Calculated properties

Ca2W2N5 (C2/m); r2SCAN+SOC (remark: doubtful: it includes the strain energy of another functional's geometry); formation enthalpy -0.92 eV/atom
monoclinic Cu₈Au₂Si (C2/m, monoclinic); HSE06 (remark: doubtful: it includes the strain energy of another functional's geometry); formation enthalpy -0.04 eV/atom
trigonal Ti₂TaSiC₄ (P3m1, trigonal); MACE-MPA-0 (machine-learned potential); formation enthalpy -0.13 eV/atom
orthorhombic CuSr₂S₂O (Immm, orthorhombic); r²SCAN; formation enthalpy -1.83 eV/atom
Hf3TiTa4Si4 (Amm2); r²SCAN; formation enthalpy -0.66 eV/atom
tetragonal MoSc₂Si₂ (P4/mbm, tetragonal); SevenNet-0 (machine-learned potential); formation enthalpy -0.75 eV/atom
hexagonal Mg₂Si (P6̄2m, hexagonal); r²SCAN; formation enthalpy -0.11 eV/atom [experiment: Mg2Si (Fm-3m): formation enthalpy -67 kJ/mol]
hexagonal Ti₃Hf₃GeSi₂ (P6̄2m, hexagonal); PET-MAD-S 1.6 (machine-learned potential); formation enthalpy -0.75 eV/atom